hexagonal ordered Ge1.5Si1.5N4 in P-6, No. 174, -3% uniaxial deformation along [11-20], cell otherwise fixed | PBEsol | mean NN distance: 1.750 Å | shortest N–X distance (X in the first shell): 1.715 Å | d_max from N to its first coordination shell: 1.841 Å
trigonal ordered Mg0.25Zn0.75S0.5Se0.5 in P3m1, No. 156 | r2SCAN | V/N: 22 Å³/atom
trigonal titanium(II) chloride in P-3m1, No. 164, at 0.5 gigapascals | PBE+D3(BJ) | volume strain ε_V: -1.614 %
tetragonal cesium lead trichloride in I4/mcm, No. 140 | PBE+D3 | V/N: 37 Å³/atom [measured: CsPbCl3 (Pm-3m): volume = 35.22 Å³/atom (diffraction)]
trigonal Al6Cu2Co in P-3m1, No. 164 | PBEsol | formation enthalpy: -0.2 eV/atom
monoclinic ordered WSe1.5S0.5 in Cm, No. 8, biaxial ε_∥ = -3%, (100) plane | PBE+D3(BJ) | d_max from Se to its first coordination shell: 2.525 Å | strain perpendicular to the (100) plane: 1.716 %
HgZnS2 in P63mc, +0.8% uniaxial strain along [11-20] | Stillinger-Weber (force field) | min. optical phonon freq. at Γ (imag. as negative): 39.07 1/cm
tetragonal GaPb2SbO6 in P4/mmm, No. 123 | PBEsol | calculated density: 9.301 g/cm³ | mean NN distance: 2.109 Å | a-axis lattice constant: 3.955 Å | lattice parameter c: 8.009 Å | mean distance d_avg of the 6 nearest atoms from the Sb site: 1.975 Å
rhombohedral GeSc2TiO6 in R3, No. 146 | LDA | calculated minimum direct energy gap: 1.681 eV
CuMn2AsSe4 in Cm | PBEsol | calculated minimum direct energy gap: 0.279 eV
cubic Hg2Pt2O7 in Fd-3m, No. 227, ε_[001] = +1%, uniaxial | PBE | strain energy: 0.620 meV per atom | uniaxial normal stress (compression negative): 1.698 GPa
tetragonal In2YBN4 in I4/mmm, No. 139 | MACE-MPA-0 (machine-learned potential) | min. optical phonon freq. at Γ (imag. as negative): -379.8 1/cm
Mo4SSe3Te4 in P3m1, -1.6% biaxial strain in the (0001) plane | PET-OMat-S+D3(BJ) (machine-learned potential) | V/N: 21 Å³/atom
rhombohedral CSi7 in R3m, No. 160 | PET-OMAD-S (machine-learned potential) | V/N: 17 Å³/atom
orthorhombic Ni5Pt3IrFe3 in Pmmm, No. 47 | WC | calculated VBM–CBM gap: 0.0 eV
monoclinic ordered Ge0.25Si0.75O2 in C2/m, No. 12 | PBE | harmonic mean of the directional hole effective masses: 1.311 m_e
tetragonal Pb2CaSb2 in I4/mmm, No. 139, at 4 gigapascals | PBE | electronic density of states near the Fermi level (within about 0.2 eV): 0.440 states/eV per atom
Hf2CoNiSi2 in R3m, +1% uniaxial strain along [0001], other dimensions held | PBEsol | magnetic moment: 0.1 Bohr magnetons per atom
Mg2CdZnO4 in P3m1, +2.4% biaxial strain in the (11-20) plane | PBE | strain energy: 7.706 meV per atom | average in-plane normal stress (+ tensile, − compressive): 4.068 GPa
In2PAs in P3m1 | PBE0 | calculated minimum direct energy gap: 1.540 eV
trigonal AgCo in P3m1, No. 156, ferromagnetic order | rSCAN (remark: doubtful: it includes the strain energy of another functional's geometry) | formation enthalpy: 0.3 eV/atom
In6PNAs2Sb2 in Cm, +1.2% shear strain between [100] and [010] | PET-OMat-S (machine-learned potential) | strain energy: 0.348 meV per atom | shearing stress: 0.347 GPa
LiMn3Fe2O8 in R3m, at 3 GPa | PBE | magnetic moment: 0.9 Bohr magnetons per atom
VRe2S4Se2, two-dimensional structure | RPBE | electronic density of states near the Fermi level (within about 0.2 eV): 0.361 states/eV per atom
GeSiO4 in C2 | PBE | a-axis lattice constant: 5.034 Å | unit-cell parameter b: 8.996 Å | lattice parameter c: 8.551 Å | calculated density: 2.826 g/cm³ | mean NN distance: 1.669 Å | ∠(a, c) of the conventional cell: 91.65 deg
Ag3Sn in I4/mmm | PET-OMat-S (machine-learned potential) (remark: without LO-TO splitting) | top zone-centre optical mode: 134 1/cm
wurtzite gallium(III) phosphide, biaxial ε_∥ = -1%, (10-10) plane | PBEsol | calculated minimum direct energy gap: 1.198 eV [measured: GaP (P63mc): band gap = 2.19 eV (nanostructure, film, 10 K, photoluminescence excitation)]
cubic ordered In0.75Ga0.25As in P-43m, No. 215 | SevenNet-0 (machine-learned potential) | empirically estimated Vickers hardness: 3.032 GPa | longitudinal wave velocity of the polycrystalline aggregate: 3.712 km/s | polycrystalline shear wave velocity: 1.953 km/s | Debye temperature from elastic constants: 213.7 K
rhombohedral CeB3C3 in R3m, No. 160 | PBEsol | V/N: 9 Å³/atom
monoclinic FeVP2O8 in P21/m, No. 11 | r2SCAN | highest spin magnetic moment among all atomic sites: 4.140 μ_B
tetragonal NbTaTiC3 in I4mm, No. 107 | SevenNet-l3i5 (machine-learned potential) | incompressibility: 288 GPa
MgZnTe2 in Cm | PBE | V/N: 32 Å³/atom